{"formula": "CuRhS2", "sg": "P-3m1", "xc": "r2SCAN meta-GGA", "highest phonon frequency at q = 0 for the cell used in the calculation [cm⁻¹]": 331.9}
{"formula": "InGaBSb3", "sg": "Cc, no. 9", "xc": "HSE06 hybrid DFT", "calculated Eg [eV]": 0.9}
{"formula": "KAg2PS4", "sg": "I-42m", "experimental value": "volume 22.56 Å³/atom (diffraction)", "xc": "PET-OMat-S+D3(BJ) (machine-learned potential)", "volume [Å^3/atom]": 22}
{"formula": "Al4SnSb2Te", "sg": "I-42m, no. 121", "xc": "r2SCAN meta-GGA", "enthalpy of formation [eV atom⁻¹]": -0.2}
{"formula": "Zr2AuAg", "sg": "Pmm2, no. 25", "xc": "GGA-PBEsol", "density of electronic states g(E) within roughly 0.2 eV on either side of the Fermi level [states/eV per atom]": 1.017, "average vF [10⁵ m/s]": 3.408, "G_Hill [GPa]": 34.50, "isotropic Young's modulus in the Voigt–Reuss–Hill (VRH) scheme [GPa]": 95.04, "Drude ħω_p (rms average over x, y and z) [eV]": 4.827, "ρ × λ (directional average) [10⁻¹⁶ Ω m²]": 9.438}
{"formula": "Mg3GeTe4", "sg": "I-42m, no. 121", "xc": "r2SCAN+rVV10", "effective mass of electrons [m0]": 0.48}
{"formula": "Ba2YO3F", "sg": "P4/nmm, no. 129", "xc": "r2SCAN meta-GGA", "lowest optical-branch frequency at the BZ center (negative for an imaginary mode) [cm⁻¹]": 12.35, "⟨ε∞⟩": 3.466, "long-wavelength index of refraction (isotropic average)": 1.862, "birefringence (ne − no)": -0.023}
{"formula": "Ga5In3As8", "sg": "P3m1", "xc": "HSE06 hybrid DFT", "calculated Eg^dir [eV]": 0.624}
{"formula": "Ge5SnS5Te", "sg": "P3m1, no. 156", "case": "biaxial ε∥ = -3.6%, (0001) plane", "xc": "DFT-LDA", "volume [Å^3/atom]": 21}
{"formula": "NaCl-type InAs", "case": "biaxially strained by +2% in the (001) plane, cell otherwise fixed", "experimental value": "unstrained InAs (zinc blende, F-43m): highest zone-centre phonon 217.3 cm⁻¹ (300 K, Raman)", "xc": "HSE06 hybrid DFT", "remark": "without LO-TO splitting", "highest-frequency Γ mode without LO–TO splitting [cm⁻¹]": 118}
{"formula": "Ba2CrO4", "sg": "I4/mmm, no. 139", "xc": "AM05", "density of electronic states g(E) within roughly 0.2 eV on either side of the Fermi level [states/eV per atom]": 0.448, "spin polarization around the Fermi energy [%]": 96.03, "largest single-site spin moment (m_max) [μ_B]": 1.831}
{"formula": "TaTiFe4", "sg": "F-43m", "case": "on the lattice of HfTiFe4", "xc": "AM05", "density of electronic states g(E) within roughly 0.2 eV on either side of the Fermi level [states/eV per atom]": 1.251, "spin polarization around the Fermi energy [%]": -29.82, "largest single-site spin moment (m_max) [μ_B]": 1.634}
{"formula": "Pt2Cu3Al3", "sg": "P-62m, no. 189", "xc": "r2SCAN meta-GGA", "theoretical density [g/cm³]": 9.832, "⟨dNN⟩ [Å]": 2.537, "a-axis lattice constant [Å]": 6.816, "c-axis length [Å]": 2.778, "average of the 11 shortest interatomic distances from the Pt site [Å]": 2.651}
{"formula": "CaCuAgIn", "sg": "F-43m, no. 216", "xc": "HSE06 hybrid DFT", "density of electronic states g(E) within roughly 0.2 eV on either side of the Fermi level [states/eV per atom]": 0.384, "average vF [10⁵ m/s]": 9.141, "G_Hill [GPa]": 14.50, "isotropic Young's modulus in the Voigt–Reuss–Hill (VRH) scheme [GPa]": 40.09, "elastic stiffness coefficient c11 [GPa]": 77.93, "elastic stiffness coefficient c12 [GPa]": 46.54}
{"formula": "HfNiSi", "sg": "I4/mmm, no. 139", "xc": "r2SCAN meta-GGA", "theoretical density [g/cm³]": 10.04, "⟨dNN⟩ [Å]": 2.472, "a-axis lattice constant [Å]": 3.699, "c-axis length [Å]": 12.83, "average of the 9 shortest interatomic distances from the Hf site [Å]": 2.786}
{"formula": "Sr3SSe2", "sg": "P-3m1, no. 164", "xc": "rSCAN", "volume [Å^3/atom]": 30}
{"formula": "Cu2HgTiSSe3", "sg": "Cm, no. 8", "xc": "r2SCAN meta-GGA", "remark": "without LO-TO splitting", "highest-frequency Γ mode without LO–TO splitting [cm⁻¹]": 392}
{"formula": "Pb4ZnS2Te3", "sg": "R3m, no. 160", "xc": "r2SCAN meta-GGA", "enthalpy of formation [eV atom⁻¹]": -0.4}
{"formula": "marcasite FeTe2", "sg": "Pnnm, no. 58", "case": "under 1.5 GPa", "experimental value": "FeTe2 (Pnnm) at ambient pressure: volume 21.44 Å³/atom (diffraction)", "xc": "GGA-PBEsol", "volume [Å^3/atom]": 20}
{"formula": "Cd4Zn3Te7", "sg": "R3m, no. 160", "xc": "GGA-PBEsol", "remark": "doubtful", "⟨ε∞⟩": 9.180, "Tr(κL)/3 at room temperature [W/m·K]": 3.767, "basal-plane (⊥ c) lattice thermal conductivity at room temperature [W/m·K]": 3.978, "c-axis lattice thermal conductivity at room temperature [W/m·K]": 3.345, "average lattice thermal conductivity of the isotopically pure crystal at room temperature [W/m·K]": 3.834, "long-wavelength index of refraction (isotropic average)": 3.030}
{"formula": "LiCd2InTe2Se2", "sg": "Fmm2, no. 42", "xc": "GGA-PBEsol", "longitudinal wave speed cL in a polycrystal [km s⁻¹]": 3.188, "transverse elastic wave velocity in the polycrystal [km s⁻¹]": 1.587, "θD from elastic constants [K]": 170.7}
{"formula": "SnPbGe2", "sg": "P3m1, no. 156", "xc": "GGA-PBEsol", "enthalpy of formation [eV atom⁻¹]": 0.2}
{"formula": "HgZnSe2", "sg": "P-4m2, no. 115", "xc": "GGA-PBEsol", "lowest optical-branch frequency at the BZ center (negative for an imaginary mode) [cm⁻¹]": 34.01, "Tr(κL)/3 at room temperature [W/m·K]": 2.476, "basal-plane (⊥ c) lattice thermal conductivity at room temperature [W/m·K]": 2.774, "c-axis lattice thermal conductivity at room temperature [W/m·K]": 1.880, "average lattice thermal conductivity of the isotopically pure crystal at room temperature [W/m·K]": 2.498}
{"formula": "MnSb2", "sg": "I4/mcm, no. 140", "xc": "HSEsol", "remark": "without LO-TO splitting", "highest-frequency Γ mode without LO–TO splitting [cm⁻¹]": 201}